Calculated properties

MACE-MPA-0 (machine-learned potential) predicts that RbTl$_3$Ga$_4$Se$_4$Te$_4$ (C222) has a ΔE$_f$ of -0.6 eV atom⁻¹.
DFT (PBE) gives Sn-site Ga (site 2 of 2) in Sn$_2$SiGe$_3$ (P3m1) (1/8 substitution) a substitution energy E$_{sub}$ of -0.1 eV.
DFT (PBE) gives a (110) film of MgZnO2 (about 8 Å thick ({100} on the underlying cubic axes)) a calculated E$_g$ (direct) of 2.694 eV.
PET-OMat-S (machine-learned potential) predicts that the (11-20) surface of CaSiGe (R3m) (11.7 Å film) has a γ$_{surf}$ of 0.9 J/m².
DFT (PBEsol) gives HfZrGe$_2$O$_8$ (I$\bar{4}$) (remark: doubtful) a direction-averaged hole mass m$_h$ (harmonic mean) of 1.387 mₑ.
DFT (PBEsol) predicts that NbW$_3$Ti$_2$C$_6$ (C2/m) has a lattice constant a of 5.311 Å, a cell length b of 9.197 Å, a c-axis length of 5.322 Å, a D$_{calc}$ of 11.01 g cm⁻³, a mean distance to the closest neighbouring atom of 2.151 Å and a conventional unit cell angle β of 109.5 °.
PET-OMat-S (machine-learned potential) gives a neutral I vacancy in γ-CuI (supercell size: 32 atoms, chemical potential limit: Cu-rich) a formation energy of 2.0 eV.
DFT (PBEsol) gives the Si-I(110) surface (hydrogen-terminated film, 15.5 Å thick) a VBM depth below vacuum of 4.6 eV.
MEAM (force field) gives Li$_3$Mg$_5$ (Im$\bar{3}$m) a B$_0$ of 20 GPa.
rSCAN predicts that c-BN has a volume of 6 Å^3/atom. In experiments on it, the volume is 5.91 Å³/atom (diffraction).
DFT (PBE) predicts that the (11-20) surface of HfTaN2 (P-6m2) (9.1 Å film) has a γ$_{surf}$ of 2.3 J/m².
HSE06@PBE predicts that bulk Janus 3R-MoSSe has a calculated bandgap of 1.1 eV. Measurements on MoSSe (P3m1) find an optical gap of 1.68 eV (film, 1 layer, photoluminescence).